DFT results

When ordered Zr₀.₅Ti₀.₅O₂ (space group No. 119) is calculated with r2SCAN+rVV10, the formation energy is -3.52 eV/atom. When ZrTiO4 (alloy, Pbcn) is measured, the formation enthalpy is -2024 kJ/mol (298.15 K, oxide-melt solution calorimetry). We ran r2SCAN on BeIn₂O₄ (space group No. 62) and found that its bulk modulus is 178 GPa. We ran r2SCAN on the neutral point defect V_Sc in half-Heusler ScPtSb (space group No. 216) (Sc-rich) and found that its formation energy is 3.58 eV. We ran r2SCAN+rVV10 on indium(I) chloride (InCl) (space group No. 63) and found that its density is 4.44 g/cm³, its energy above competing phases is 7 meV/atom and its cohesive energy is 2.98 eV/atom. Measurements on it find a density of 4.18 g/cm³ (red, 298 K). Measurements on InCl (P213) find a cohesive energy of 2.95 eV per atom. We ran r2SCAN on TlSrO₂ (space group No. 166) and found that its volume is 16.8 Å³/atom. We ran r2SCAN on CuAlSi₂P₄ (space group No. 82) and found that its formation energy is -0.41 eV/atom. We ran r2SCAN+U on Cr₈PaTiSn₇As₇O₄₈ (space group No. 5) (remark: the magnetic order is undecided) and found that its largest atomic moment is 2.43 μB, its magnetisation is 0.00 T and its lead of parallel spins over the best other order is -1 meV per magnetic atom. We ran r2SCAN+rVV10 on magnesium thiogallate (MgGa₂S₄) (space group No. 62) and found that its static permittivity that screens a point charge is 12.0. We ran r2SCAN on La₃YSi₄O₁₃ (space group No. 2) and found that its calculated least direct gap is 4.55 eV. When Ti4Sn2C3 (space group R-3m) is calculated with r2SCAN, the net magnetic moment is 0.00 μB/atom. When BaAg₂TiTe₄ (space group No. 121) is calculated with HSE06, the calculated least direct gap is 0.46 eV. We ran HSEsol on Na₃Ca₁₂Bi₄Se₃Br₉ (space group No. 223) and found that its calculated band gap is 2.23 eV. We ran r2SCAN+rVV10 on ordered Ba₀.₅Sr₀.₅Bi₃ (space group No. 225) and found that its bulk modulus is 47 GPa. We ran r2SCAN on CoNi₃Si₈ (space group No. 221) and found that its surface energy of the lowest termination of the easiest face is 1.21 J/m², its work function of the lowest termination of the easiest face is 4.67 eV and its share of Si in the easiest face as seen from above is 72 %. When MnTa3S6 (space group P6322) is calculated with r2SCAN+rVV10, the net magnetic moment is 0.43 μB/atom. We ran r2SCAN on KAg₃GaTa₃O₁₂ (space group No. 148) and found that its volume is 11.7 Å³/atom.